DFT results

LDA predicts that the (100) α-cristobalite germanium oxide surface (t_film = 12.5 Å) has a calculated minimum direct band gap of 3.068 eV. In the lab, bulk GeO2 (rutile, P42/mnm) shows a band gap of 4.6 eV (single crystal, spectroscopic ellipsometry).
HSE12 gives the (11-20) rhombohedral KAcSeTe surface (No. 160) (t_film = 4.6 Å) a calculated minimum direct band gap of 3.427 eV.
BEEF-vdW predicts that the (11-20) rhombohedral Mg2Cd3S3Se2 surface (No. 160) (t_film = 8.3 Å) has a calculated minimum direct band gap of 1.895 eV.
GW (G0W0 from PBEsol) predicts that monoclinic InGa3Se3S (No. 6) has a calculated minimum direct band gap of 1.724 eV.
vdW-DF3-opt2 predicts that a sheet of monoclinic HfS2Cl2 (No. 12) (2-layer stack) has a calculated minimum direct band gap of 1.785 eV.
HISS gives the (010) facet of orthorhombic GeS2 (germanium(IV) sulfide) (No. 43) (t_film = 20.7 Å) a calculated minimum direct band gap of 3.265 eV.
HISS+SOC gives perovskite strontium hafnium sulfide (No. 62) a calculated minimum direct band gap of 2.669 eV.
HISS gives the (100) orthorhombic Al5P3Sb2 surface (No. 44) (t_film = 8.1 Å) a calculated minimum direct band gap of 2.091 eV.
r²SCAN+rVV10 predicts that the (001) monoclinic WTiO4 surface (No. 4) (t_film = 10.1 Å) has a calculated minimum direct band gap of 0.470 eV.
r2SCAN predicts that rhombohedral CsInBr3 (No. 148) has a calculated minimum direct band gap of 1.714 eV.
HSE06+D3 gives a sheet of SrO4Cl2 (Ccce) (1 layer) a calculated minimum direct band gap of 4.884 eV.
HSE06 gives monoclinic La2YIn3Te6 (No. 12) a calculated minimum direct band gap of 1.350 eV.
HSE06 predicts that the (010) monoclinic HgGeSe surface (No. 11) (t_film = 7.9 Å) has a calculated minimum direct band gap of 1.130 eV.
HSEsol gives a sheet of trigonal TiP2O6F2 (No. 147) (2-layer stack) a calculated minimum direct band gap of 4.875 eV.
PBEsol gives the (001) orthorhombic KLiCu2Br4 surface (No. 23) (t_film = 12.5 Å) a calculated minimum direct band gap of 2.197 eV.
HISS gives a sheet of monoclinic In2Te5 (diindium pentatelluride) (No. 12) (4-layer stack) a calculated minimum direct band gap of 1.922 eV.
HSE06 gives the (100) tetragonal MgBeSn2As4 surface (No. 82) (t_film = 8.7 Å) a calculated minimum direct band gap of 1.248 eV.
HSEsol predicts that a sheet of monoclinic Bi2SbGaTe6 (No. 6) (2-layer stack) has a calculated minimum direct band gap of 0.608 eV.
r²SCAN+D4 predicts that a sheet of BiIn2SbTe6 (Pm) (1 layer) has a calculated minimum direct band gap of 0.940 eV.
LDA gives Sr2SbBr (I41/amd) a calculated minimum direct band gap of 0.967 eV.
PBEsol gives the (010) monoclinic InAlSe2 surface (No. 9) (t_film = 13.0 Å) a calculated minimum direct band gap of 1.395 eV.
HSE06 predicts that suredaite (PbSnS3) has a calculated minimum direct band gap of 1.513 eV. Experiment gives it a band gap of 1.05 eV (orthorhombic).
GW (G0W0 from PBE) predicts that a sheet of trigonal H2Cd2O3 (No. 164) (2-layer stack) has a calculated minimum direct band gap of 2.190 eV.
HSE06 predicts that trigonal SrTa2O6 (strontium metatantalate) (No. 162) has a calculated minimum direct band gap of 6.102 eV. Experiment gives SrTa2O6 (orthorhombic, Pnma) a band gap of 4.4 eV.